Computed values

When Cd₂SeTe in P4̄m2, no. 115 is calculated with DFT (PBEsol), the crystallographic density D_x is 5.749 g/cm^3, the average nearest-neighbor distance is 2.695 Å, the a-axis lattice constant is 4.459 Å, the unit cell dimension c is 6.268 Å and the min. NN distance for Cd is 2.664 Å.
We ran GW (G0W0 from PBE) on GaAs and found that its computed energy gap is 0.98 eV. In experiments on it, the band gap is 1.42 eV (sphalerite, 298 K).
When Ca₂AuInO₄ in P4/mmm, no. 123 (in the unit cell of Ca₂AuGaO₄) is calculated with DFT (PBE), the density of states within about 0.2 eV of the Fermi energy is 0.165 states/eV per atom.
We ran DFT (PBEsol) on AlPO4 in I-4 (-1% biaxial strain in the (001) plane) and found that its min. optical phonon freq. at Γ (imag. as negative) is 122.6 cm⁻¹, its ε_∞ (isotropic average) is 2.189, its zero-frequency electronic refractive index (directional average) is 1.479 and its birefringence (n_e − n_o) is 0.006. When unstrained AlPO4 (P3221) is measured, the electronic permittivity is 2.32 (in the basal plane, optical value quoted from Weber's handbook). When unstrained AlPO4 (berlinite, P3121) is measured, the refractive index is 1.524 (at 589 nm).
We ran SevenNet-l3i5+D3(BJ) (machine-learned potential) on NaAgN₂O₄ in Cm, no. 8 (remark: doubtful: it relaxed to a cell whose proportions differ from the given one's by over 8%) and found that its atomic volume is 13.3 Å^3/atom. Experimentally, NaAgN2O4 (F222) has a volume of 14.32 Å³/atom (diffraction).
When B20 NiSi in P213 (+0.8% biaxial strain in the (001) plane) is calculated with DFT (PBE), the crystallographic density D_x is 6.217 g/cm^3, the average nearest-neighbor distance is 2.369 Å, the shortest center-to-vertex distance in the Ni coordination polyhedron is 2.369 Å, the maximum first-shell bond length around nickel is 2.464 Å and the strain component in the direction normal to (001) is -1.084 %. Experiment gives unstrained NiSi (B31 (MnP type), Pnma) a density of 5.86 g/cm³.
When anatase TiO₂ (under biaxial strain of -3% in the (100) plane) is calculated with GFN1-xTB (tight binding), the min. optical phonon freq. at Γ (imag. as negative) is -101.7 cm⁻¹.
When a nanosheet of MnNiP₂S₆ (uniaxial Δa/a_0 = +1%, with a the shortest lattice vector) is calculated with DFT (PBE), the valence band maximum below the vacuum level is 5.33 eV.